First-principles data

1. Mo2Cr in I4/mmm: GGA-PBEsol enthalpy of formation 0.08 eV per atom
2. B1 InP: r2SCAN meta-GGA (remark: doubtful: it includes the strain energy of another functional's geometry) enthalpy of formation -0.11 eV per atom [lab value: InP (F-43m): formation enthalpy = -75 kJ/mol (298 K, thermochemical tables)]
3. hexagonal CoMn in P$\bar{6}$m2: GGA-PBE (remark: doubtful: it includes the strain energy of another functional's geometry) enthalpy of formation 0.06 eV per atom
4. ordered MoSe$_{0.5}$S$_{1.5}$, 2D sheet: GGA-PBEsol enthalpy of formation -0.91 eV per atom
5. trigonal ordered Hf$_{0.75}$Zr$_{0.25}$Mn$_{2}$ in P3m1: GGA-PBEsol enthalpy of formation -0.29 eV per atom
6. L10 AgAu in P4/mmm: GGA-PBE enthalpy of formation -0.06 eV per atom [lab value: Ag0.5Au0.5 (alloy, Fm-3m): formation enthalpy = -0.95 kcal/mol, or -0.0412 eV/atom (solid solution)]
7. CuAu3Ag2Sn2 in Pn-3m: r2SCAN meta-GGA enthalpy of formation 0.03 eV per atom
8. ZrTiSe4 in Cmmm: GGA-PBEsol enthalpy of formation -1.08 eV per atom
9. orthorhombic ordered NiGe$_{0.5}$Si$_{0.5}$ in Pmc2$_{1}$: RPBE enthalpy of formation -0.31 eV per atom
10. Pb$_{4}$SSe$_{2}$Te in I4/mmm: r2SCAN meta-GGA enthalpy of formation -0.61 eV per atom
11. orthorhombic Al$_{2}$InP$_{3}$ in Cmc2$_{1}$: PBE+D3(BJ) (remark: doubtful: it includes the strain energy of another functional's geometry) enthalpy of formation -0.44 eV per atom
12. cubic LiNaSe in F$\bar{4}$3m: SCAN (remark: doubtful: it includes the strain energy of another functional's geometry) enthalpy of formation -1.28 eV per atom